Simulation summary

Task: estimate the HSE result for BaAsP2 (space group P-1).
Answer: average volume per atom 25.8 Å3/atom

Task: estimate the PET-OMat-S (machine-learned potential) result for Y4Ir3Au (space group P4/mmm).
Answer: average volume per atom 20.9 Å3/atom

Q: What does r²SCAN give for TiCrMo2C2N2 (space group P-3m1)?
A: The average volume per atom is 9.7 Å3/atom.

In experiments on CoPt3 (Pm-3m), the volume is 14.06 Å³/atom (diffraction).
Task: estimate the HSE result for CoPt3 (space group P4/nmm) (remark: doubtful: it relaxed to a cell whose proportions differ from the given one's by over 8%).
Answer: average volume per atom 14.5 Å3/atom

Task: estimate the r²SCAN result for Y4GaAlN6 (space group C2/m).
Answer: average volume per atom 12.9 Å3/atom

In the lab, CaLu2O4 (Pnma) shows a volume of 13.29 Å³/atom (diffraction).
Task: estimate the r²SCAN result for CaLu2O4 (space group Fd-3m).
Answer: average volume per atom 15.0 Å3/atom

When SrSnO3 (Pnma) is measured, the volume is 13.13 Å³/atom (diffraction).
Q: What does SOGGA11 give for strontium stannate (space group R-3)?
A: The average volume per atom is 15.6 Å3/atom.

Task: estimate the GGA-PBEsol result for Co9AgCu2 (space group P-1) (biaxially strained by -0.5% in the (001) plane).
Answer: average volume per atom 11.1 Å3/atom

Task: estimate the MACE-MPA-0 (machine-learned potential) result for Rh4CuAl5 (space group P4/mmm).
Answer: average volume per atom 13.4 Å3/atom

Q: What does MACE-MPA-0 (machine-learned potential) give for VMoB3 (space group Cmcm)?
A: The average volume per atom is 8.9 Å3/atom.

Q: What does rVV10 give for C6H18Si2Po (space group C2/c)?
A: The average volume per atom is 10.9 Å3/atom.

Q: What does HSEsol give for Nb2TaMo (space group Fm-3m)?
A: The average volume per atom is 16.7 Å3/atom.